{"formula": "Hf₂GeSiO₈", "sg": "P3m1, trigonal", "xc": "DFT-PBEsol", "lattice constant a [Å]": 5.665, "lattice constant c [Å]": 10.12, "density [g/cm³]": 3.458, "mean distance to the nearest neighbour [Å]": 1.755}
{"formula": "wurtzite AlAs", "sg": "P63mc", "case": "+1.5% biaxial strain in the (0001) plane", "xc": "DFT-PBEsol", "lattice constant a [Å]": 4.068, "lattice constant c [Å]": 6.541, "density [g/cm³]": 3.610, "mean distance to the nearest neighbour [Å]": 2.472, "shortest distance from Al to its first shell of neighbours [Å]": 2.472, "longest distance from Al to its first shell of neighbours [Å]": 2.481, "expt.": "unstrained AlAs (zincblende, F-43m): density 3.76 g/cm³ (calculated from lattice parameter)"}
{"formula": "Tl₂CdGeTe₄", "sg": "I4̄2m, tetragonal", "case": "-2% uniaxial strain along [001]", "xc": "DFT-PBEsol", "lattice constant a [Å]": 8.372, "lattice constant c [Å]": 6.836, "density [g/cm³]": 7.653, "mean distance to the nearest neighbour [Å]": 2.850, "shortest distance from Ge to its first shell of neighbours [Å]": 2.629, "longest distance from Ge to its first shell of neighbours [Å]": 2.629, "expt.": "unstrained Tl2CdGeTe4 (I-42m): a = 8.383 Å"}
{"formula": "LiZnPS₄ (lithium zinc thiophosphate)", "sg": "I4̄, tetragonal", "case": "at 1 GPa", "xc": "DFT-PBE", "lattice constant a [Å]": 5.745, "lattice constant c [Å]": 9.027, "density [g/cm³]": 2.581, "mean distance to the nearest neighbour [Å]": 2.154, "shortest distance from S to its first shell of neighbours [Å]": 2.063, "longest distance from S to its first shell of neighbours [Å]": 2.063, "expt.": "LiZnPS4 (I-4) at ambient pressure: a = 5.738, c = 8.914 Å (diffraction)"}